DFT results

We ran DFT (PBEsol) on MoPd4Ag [Pmmm] (+1.2% biaxial strain in the (010) plane) and found that its V/N is 15.0 Å3/atom.
We ran PET-OMat-S (machine-learned potential) on LaYFe2CSi2 [Cm] and found that its V/N is 16.5 Å3/atom.
In experiments on CClN (Pmmn) at ambient pressure, the volume is 21.63 Å³/atom (diffraction). We ran r²SCAN+D3(BJ) on CClN [I4mm] (at 1.5 GPa) and found that its V/N is 20.0 Å3/atom.
We ran r²SCAN+rVV10 on MgLa2ZrO6 [R-3] and found that its V/N is 13.0 Å3/atom.
We ran PET-OMAD-S (machine-learned potential) on CuPdAu7 [P312] and found that its V/N is 16.1 Å3/atom.
When VCr2 [P21/m] is calculated with r2SCAN meta-GGA, the V/N is 11.8 Å3/atom.
When VRu3O8 [C2/m] (at 5 GPa) is calculated with MS-PBEl (remark: doubtful: it relaxed to a cell whose proportions differ from the given one's by over 8%), the V/N is 10.2 Å3/atom.
When TlAuSe [P4/nmm] is calculated with DFT-LDA, the V/N is 22.7 Å3/atom.
When In7GaSe4S4 [P3m1] (-0.75% uniaxial strain along [0001]) is calculated with rev-vdW-DF2, the V/N is 27.6 Å3/atom.
When W3VN4 [Fmm2] is calculated with SevenNet-l3i5 (machine-learned potential), the V/N is 10.1 Å3/atom.
When Y2SiO5 (C2/c) is measured, the volume is 13.83 Å³/atom (diffraction). We ran MACE-MPA-0 (machine-learned potential) on yttrium orthosilicate [Pnma] and found that its V/N is 15.4 Å3/atom.
When Cs2HfBr5I [I4mm] (-1% biaxial strain in the (110) plane) is calculated with MACE-MPA-0+D3(BJ) (machine-learned potential), the V/N is 36.8 Å3/atom.
Measurements on C23H25NO4 (P-1) find a volume of 9.66 Å³/atom (173 K, diffraction). When C23H25NO4 [P-1] is calculated with rVV10 (remark: doubtful: the cell isn't fully relaxed), the V/N is 9.2 Å3/atom.
We ran PET-MAD-S 1.6 (machine-learned potential) on Ba2Rh2Zn [R-3m] and found that its V/N is 33.9 Å3/atom.
When Au3InSb2 [Cmcm] (+1% uniaxial strain along [100]) is calculated with r2SCAN meta-GGA, the V/N is 23.4 Å3/atom.
We ran PET-OMat-S (machine-learned potential) on EuSrTi2O6 [I-42m] (at 4 GPa) and found that its V/N is 11.9 Å3/atom.
When V2MoZrN4 [P-6m2] is calculated with HSE06 hybrid DFT, the V/N is 9.7 Å3/atom.
When Pt2ZnGe2 [P-3m1] (at 8 GPa) is calculated with HSE06 hybrid DFT, the V/N is 16.0 Å3/atom.
We ran r2SCAN meta-GGA on Sr2Fe3O5 [Cmmm] (spins ferromagnetic) and found that its V/N is 13.7 Å3/atom.
We ran MACE-MPA-0 (machine-learned potential) on MnRh2WO8 [P2/m] and found that its V/N is 11.3 Å3/atom.
When CsRbHgTe [P4/nmm] is calculated with r2SCAN meta-GGA, the V/N is 42.8 Å3/atom.
When BaLaZnNbO6 [P1] (-3% uniaxial strain along [001]) is calculated with DFT (PBEsol), the V/N is 12.9 Å3/atom.
We ran r²SCAN+SOC on Ba4Pd4Li3AuZn4 [R3m] and found that its V/N is 24.5 Å3/atom.
We ran SevenNet-l3i5 (machine-learned potential) on Pd3Cu3Au2 [Cmmm] and found that its V/N is 14.8 Å3/atom.